HISS run on TiNi3Au2 (Cmmm, no. 65), keeping the TiPd3Au2 lattice finished: calculated band gap = 0.0 eV
B3PW91 run on GaS (R-3m, no. 166), +2.4% [11-20] uniaxial strain, lateral dimensions fixed finished: calculated band gap = 2.7 eV; vs experiment: GaS (3-layer polytype, R-3m): band gap = 2.55 eV (film, room-temperature photoluminescence)
TM run on Ga2BAs3 (Cmc21, no. 36) finished: calculated band gap = 0.4 eV
PBEsol run on Al5N3PAs (Imm2), +0.5% biaxial strain in the (010) plane finished: calculated band gap = 0.0 eV